[PET-OMat-S (machine-learned potential)] FeGa3Pt2U3 (P-6, hexagonal): incompressibility = 123 GPa
[DFT-HSE06] Ge3S2Se3Sn2 (Cm, monoclinic) (remark: doubtful: it includes the strain energy of another functional's geometry): enthalpy of formation = -0.21 eV/atom
[DFT-PBEsol] GeMn3Sc2 (P63/mmc, hexagonal): enthalpy of formation = -0.39 eV/atom
[DFT-r2SCAN] Ge5Si7 (P2, monoclinic), V_Si^× defect (site 2 of 5), periodic cell with 48 atoms: average nearest-neighbor outward relaxation at the defect site = -0.243 Å, largest atomic shift in the host crystal = 0.357 Å
[PBEsol+SOC] B2 MgTb: net magnetic moment μ = 3.05 μB/atom
[DFT (LDA)] AsCuMg (P63mc, hexagonal) (remark: doubtful: it includes the strain energy of another functional's geometry): enthalpy of formation = -0.34 eV/atom
[DFT-r2SCAN] Ag2CaPd2Sr (Imm2, orthorhombic): V/N = 21.0 Å3/atom
[SG4] C4NbTa2V (R-3m, rhombohedral), W_Nb defect, 1/4 substitution: D(E) averaged from about 0.4 eV below to about 0.4 eV above EF = 0.377 states/eV per atom
[DFT-r2SCAN] BaAg10Zn2 (P-1): D(E) averaged from about 0.4 eV below to about 0.4 eV above EF = 0.316 states/eV per atom
[optB86b-vdW] Ag6Cu2Pd (Immm, orthorhombic) (remark: doubtful: it includes the strain energy of another functional's geometry): enthalpy of formation = 0.02 eV/atom
[r2SCAN+SOC] C6Ta2V3W (C2/m, monoclinic), Ta_V^× defect (site 2 of 2), periodic cell with 24 atoms: D(E) averaged from about 0.4 eV below to about 0.4 eV above EF = 0.396 states/eV per atom
[DFT-r2SCAN] CrIr5 (Cmmm, orthorhombic), (010) facet, 22.7-Å-thick slab (remark: doubtful: it includes the strain energy of another functional's geometry): γ_surf = 2.94 J m⁻²
[SG4] RbZnP (P-6m2), (11-20) surface, 12.2 Å film: electron affinity χ = 1.97 eV
[HISS] arsenopyrite-type AsFeSe, (001) facet, 10.8-Å-thick slab: calculated direct gap Eg,dir = 1.829 eV; vs lab value: bulk AsFeSe (P21/c): band gap 0.6 eV (Arrhenius slope of resistivity)
[LAK] rock-salt PbPo, (001) facet, 6.6-Å-thick slab: ionization potential (IP) = 4.33 eV
[r2SCAN+SOC] PtRu5 (P-6m2, hexagonal) (remark: doubtful: it includes the strain energy of another functional's geometry): enthalpy of formation = 0.01 eV/atom